Calculated properties

GGA-PBEsol run on (001) rock-salt EuO surface, 5.1 Å thick layer (remark: doubtful) finished: D(E) averaged from about 0.2 eV below to about 0.2 eV above EF = 0.911 states/eV per atom, near-EF spin polarization = 90.58 %
GGA-PBEsol run on ZnAl2 in P-3m1, Cd substituting for Al (next to 12 Al), 1 in 16 finished: lattice parameter a = 2.847 Å, lattice parameter c = 13.55 Å, average nearest-neighbor distance at the 12-coordinate dopant site = 2.882 Å, relative change in volume per atom = 1.724 %
HSE06+D3(BJ) run on Ba2GeSe2Te2 in P21/m, substitutional Bi impurity at the Te site (Bi_{Te}) (site 2 of 2), substituted fraction x = 1/8 finished: total magnetization of the cell = 1 Bohr magnetons, maximum site-projected spin moment = 0.462 Bohr magnetons
MACE-MPA-0 (machine-learned potential) run on Zr2Sc2InGa in P-6m2 finished: elastic modulus C44 = 54.65 GPa, frequency of the highest optical mode at Γ in the computed cell = 236.0 1/cm, E_mix (ref. Sc4InGa and Zr4InGa, both P-6m2) = 53.13 meV atom⁻¹
GGA-PBEsol run on Zn7S4Se2Te in R3m, substitutional Ga impurity at the Zn site (Ga_{Zn}) (site 5 of 7), substituted fraction x = 1/21 finished: computed energy gap between occupied and unoccupied states = 0.000 eV
r²SCAN run on Ga5InAs6 in P3m1, neutral antisite In on the Ga sublattice (In_{Ga}) (site 3 of 5), periodic cell with 36 atoms finished: average nearest-neighbor outward relaxation at the defect site = 0.134 Å, maximum host-atom displacement = 0.142 Å
PET-MAD-S 1.6+D3(BJ) (machine-learned potential) run on Hf3ZrSSe7 in Cm finished: incompressibility = 32 GPa
GGA-PBE run on (110) Pb2SSe surface in P4mm, 18.4 Å thick layer finished: E_surf = 0.17 J m-2
GGA-PBE run on (11-20) Li2NbBiO6 surface in R-3, 5.2 Å thick layer finished: computed band gap Eg = 1.16 eV
r²SCAN run on VMnB2 in Amm2 (remark: doubtful) finished: V/N = 8.8 Å3/atom
GGA-PBEsol run on Cu2ZnHfS4 in I-4, substitutional Co impurity at the Cu site (Co_{Cu}) (site 1 of 2), substituted fraction x = 1/8 finished: ΔE_sub = 1.10 eV
SevenNet-0+D3(BJ) (machine-learned potential) run on PtSSe in P3m1, neutral Se monovacancy (V_{Se}) (site 2 of 2), 24-atom supercell, elemental reference states finished: formation energy E_f = 1.09 eV
SCAN run on Ga3Al3PAs5 in P3m1, substitutional Sn impurity at the As site (Sn_{As}) (site 5 of 5), 20% Sn-doped (remark: doubtful) finished: total magnetization of the cell = 0.305 Bohr magnetons, maximum site-projected spin moment = 0.071 Bohr magnetons
GGA-PBEsol run on NaLiTa2O6 in R3, substitutional Mg impurity at the Li site (Mg_{Li}), substituted fraction x = 1/4 finished: computed largest Eg near the Fermi energy = 3.205 eV, computed energy gap between occupied and unoccupied states = 0.000 eV
PBEsol+D3(BJ) run on GaSe in P-6m2, sheet, 3 layers finished: computed band gap Eg = 1.14 eV; vs lab value: GaSe (P-6m2): optical gap = 2.4 eV (film, 2 layers, photoluminescence)
PET-OMat-S (machine-learned potential) run on In8Te4Se3S, sheet finished: formation energy per atom = -0.42 eV/atom